At the HSE06+D3(BJ) level, C17H22B10 (P-1) (remark: doubtful) shows an electron effective mass of 5.23 electron masses.

At the MACE-MPA-0 (machine-learned potential) level, In3 La1 O12 Y4 (P-1) (remark: without LO-TO splitting) shows a highest zone-center phonon of 594 cm⁻¹.

At the r2SCAN+D3(BJ) level, Ag2 Se3 (R-3m) shows a density of states within about 0.2 eV of the Fermi level of 0.457 states/eV per atom.

According to DFT (r2SCAN), epsilon-Fe3Ge (+−+− spin arrangement) has a density of states within about 0.4 eV of the Fermi level of 0.812 states/eV per atom and a largest spin moment on one atom of 2.562 μB. As measured, Fe3Ge (hexagonal kagome, Mn3Sn type, P63/mmc) has an ordered moment of 2 μB (for Fe).

At the HLE17 level, ordered Hg0.25Zn0.75S0.5Se0.5 (Pmm2) shows an electron effective mass of 0.17 electron masses.

At the DFT (PBEsol) level, C3 Si2 Zr5 (R-3m) shows an elastic constant C33 of 304.6 GPa, an elastic constant C44 of 133.9 GPa, a Poisson's ratio (Hill average) of 0.225, a longitudinal speed of sound in a polycrystal of 7.383 km/s, a transverse speed of sound in a polycrystal of 4.400 km/s and an elastic Debye temperature of 585.1 K.

According to DFT (PBEsol), Ge1 W1 Zr1 (I4/mmm) has a density of states within about 0.2 eV of the Fermi level of 0.472 states/eV per atom.

At the EV93 level, ordered Ga0.25Al0.75P0.75As0.25 (Pm) shows a calculated smallest direct gap of 1.944 eV.

According to HSE12, MgSc2Fe (P4/mmm) (+2% biaxial strain in the (001) plane, other dimensions held) has a lowest optical phonon at the zone centre (negative if imaginary) of 165.1 cm⁻¹.

At the DFT (PBEsol) level, Ca5 Ga2 P4 (Cmce) (at 4 GPa) shows a density of states within about 0.4 eV of the Fermi level of 0.225 states/eV per atom.

At the RPA@r2SCAN level, Co1 Ga1 O3 (P63/mmc) shows a formation energy of -1.53 eV per atom.

At the DFT (r2SCAN) level, Co1 Cu1 Ni2 Rh4 (P4mm) (remark: doubtful) shows a shear modulus (Hill average) of 90.36 GPa, a Young's modulus (Hill average) of 238.2 GPa, an elastic constant C11 of 339.4 GPa, an elastic constant C12 of 138.9 GPa, an elastic constant C13 of 184.1 GPa and an elastic constant C33 of 271.0 GPa.

At the DFT-LDA level, Ge1 Si5 (P3m1) (+2.4% [11-20] uniaxial strain) shows a volume of 20.4 Å³ per atom.

At the DFT (r2SCAN) level, Al3 Ni1 Ti2 (R-3m) shows a bulk modulus of 139 GPa.

According to HISS, ordered GaP0.5As0.5 (Cm) (+3% biaxial strain in (010), no Poisson relaxation) has a calculated band gap of 1.75 eV. Experiment gives unstrained GaP0.5As0.5 (alloy, F-43m) a band gap of 2.05 eV.

According to PET-OMAD-S (machine-learned potential), Sc2 Te3 (Fddd) (at 1 GPa) has a volume of 27.8 Å³ per atom. When Sc2 Te3 (Fddd) at ambient pressure is measured, the volume is 29.41 Å³/atom (298 K, diffraction).